Calculated properties

As measured, Na2ZnSn2S6 (Fdd2) has a = 12.951, b = 23.58, c = 7.285 Å (293 K, diffraction, on the paper's own axes). We ran HSEsol on Na2ZnSn2S6 (sodium zinc tin sulfide) [Fdd2] and found that its lattice constant a is 12.920 Å, its lattice constant b is 23.480 Å and its lattice constant c is 7.281 Å.

Measurements on Sr3Ga3TaSi2O14 (P321) find a = 8.293, c = 5.077 Å (single crystal, single-crystal X-ray diffraction). We ran r2SCAN+rVV10 on strontium tantalum gallium silicate [P321] and found that its lattice constant a is 8.266 Å and its lattice constant c is 5.066 Å.

As measured, Tm2S3 (Ia-3) has a = 12.449 Å (θ, Mn2O3 type). When bixbyite-type dithulium trisulfide is calculated with vdW-DF3-opt2, the lattice constant a is 12.436 Å.

When NaBa4Sb3O12 (Im-3m) is measured, a = 8.278 Å (298 K, diffraction). When NaBa4Sb3O12 [Im-3m] is calculated with r2SCAN, the lattice constant a is 8.300 Å.

Experimentally, Zr2Co (I4/mcm) has a = 6.36, c = 5.514 Å (303 K, powder XRD). We ran rVV10 on Zr2Co [I4/mcm] and found that its lattice constant a is 6.366 Å and its lattice constant c is 5.541 Å.

As measured, W10O29 (P2/m) has a = 12.08, b = 3.782, c = 23.62 Å (polycrystal, powder X-ray diffraction, on the paper's own axes). We ran optB88-vdW on W10O29 (tungsten oxide) [P2/m] and found that its lattice constant a is 12.139 Å, its lattice constant b is 3.805 Å, its lattice constant c is 23.821 Å and its β is 94.42 deg.

In the lab, Mo3Sb7 (Im-3m) shows a = 9.568 Å (polycrystal, diffraction). We ran PBE+U on Ir3Ge7-type trimolybdenum heptaantimonide and found that its lattice constant a is 10.079 Å.

In experiments on NaI (Fm-3m), a = 6.47 Å (fcc, 298 K). We ran B3LYP on NaI [Fm-3m] and found that its lattice constant a is 6.586 Å.

Measurements on LuB2 (P6/mmm) find a = 3.246, c = 3.704 Å (hexagonal). When AlB2-type lutetium diboride is calculated with revPBE, the lattice constant a is 3.251 Å and the lattice constant c is 3.719 Å.

We ran BLYP on Pr3Ga3Ge2O10S3 [P-62c] and found that its lattice constant a is 10.357 Å and its lattice constant c is 7.554 Å.

In the lab, Pd2HfAl (Fm-3m) shows a = 6.37 Å (L2_1, polycrystal, powder XRD Rietveld). When L21 Pd2HfAl is calculated with AM05, the lattice constant a is 6.346 Å.

Experimentally, Co2TiSn (Fm-3m) has a = 6.072 Å (295 K, X-ray powder diffraction). When Heusler Co2TiSn [Fm-3m] is calculated with rev-vdW-DF2, the lattice constant a is 6.048 Å.